First-principles data

1. zinc-blende GeC (space group F-43m), P substituting for C, 1 in 16: PBE (remark: doubtful) total spin magnetic moment of the cell 0.110 μB, largest local magnetic moment (spin contribution) 0.003 μB
2. beta-WP₂, (010) face, film thickness 22.4 Å: PBEsol WF 5.0 eV
3. Si₄CGe₃ (space group R3m, No. 160): GFN1-xTB (tight binding) electronic density of states near the Fermi level (within about 0.4 eV) 0.146 states/eV per atom
4. Ga₃InSe₂S₂ (space group Pm, No. 6), isolated sheet, 2L: PBE+D3(BJ) mean nearest-neighbor separation 2.421 Å, thickness excluding van der Waals radii 13.26 Å, mean interlayer distance 7.991 Å
5. TiGeO₄ (space group Cmmm, No. 65): HSEsol theoretical energy band gap 2.7 eV
6. Sn₃GeS₄Se₄, isolated sheet: PBE (remark: doubtful) IP 6.2 eV
7. Mo₂AlW₃N₆ (space group Cm, No. 8), neutral nitrogen vacancy defect (Vac_N) (next to 1 Al, 1 Mo and 4 W), 36-atom host supercell, chemical potentials taken from the elemental phases: PBE formation energy 1.8 eV
8. heazlewoodite (Ni₃S₂): PBE cell volume per atom 14 Å³/atom [measured: volume = 13.60 Å³/atom (diffraction)]